Computed values

According to r2SCAN, SnLa₂O₅ [#62] has a mean atomic volume of 16.4 A^3/atom.

At the r2SCAN level, the (001) surface plane of Zn₂Cu₄Sr [#62] shows a surface energy γ of 0.96 J/m².

At the DEVSIM, from AMSET on r2SCAN's bands level, Cd3ZnS4 [I-42m] (carriers: electrons, level: amset, length: 16, thickness: 5, oxide: 1, gates: 2, supply: 0.7, off: -8) shows an Ion (n-type FET) of 1161 μA/μm.

According to r2SCAN, TaPt2 [Cmcm] has a heat of formation of -0.82 eV atom⁻¹.

According to r2SCAN, Zr₃Sm₂O₉ [#2] (treated as non-magnetic) (remark: 4f levels left out) has a computed lowest direct bandgap of 4.42 eV.

At the G0W0 from r2SCAN level, Ta₃TiN₄ [#221] shows a hot-electron lifetime at 2 eV (G0W0) of 3.6 fs, an inelastic mean free path of electrons at 2 eV from one-shot GW of 1.4 nm, an inelastic mean free path of electrons at 5 eV from one-shot GW of 1.0 nm, an inelastic lifetime τ of 2 eV holes in the G0W0 approximation of 7.5 fs and an inelastic mean free path (IMFP) of 2 eV holes from G₀W₀ of 7.5 nm.

According to r2SCAN+U, Ti₃O₅ [#12] has a mean atomic volume of 11.2 A^3/atom. Experimentally, it has a volume of 10.93 Å³/atom (diffraction).

At the r2SCAN level, the (0001) surface plane of HgTi₅B₈ [#187] shows a surface energy γ of 1.78 J/m².

At the r2SCAN level, YPtRh2O6 [Cmmm] (remark: the magnetic order is undecided) shows a magnetization M of 0.06 μB per atom.

At the r2SCAN level, Ga₂Ca₂TeO₈ [#12] shows a computed band gap of 3.06 eV.

According to r2SCAN, Ce₂O₂Se [#164] has a highest magnetic moment on any atom of 0.90 μ_B, a saturation magnetization of 0.00 T and an energy gain of the FM state over the most stable alternative spin configuration of -1.9 meV per magnetic atom.

At the HSE06 level, GaBeNS [#156] shows a HSE06 Fermi surface complexity factor for electrons of 1, a HSE06 electron effective mass along the lightest direction of 0.26 m0, a me* (HSE06, heaviest direction) of 0.52 m0, a smallest HSE06 direct gap between the first and second conduction bands near the band edge of 1.39 eV, an assured Fermi surface complexity factor for electrons from HSE06 of 1 and an assured electron density-of-states effective mass (HSE06) of 0.30 m0.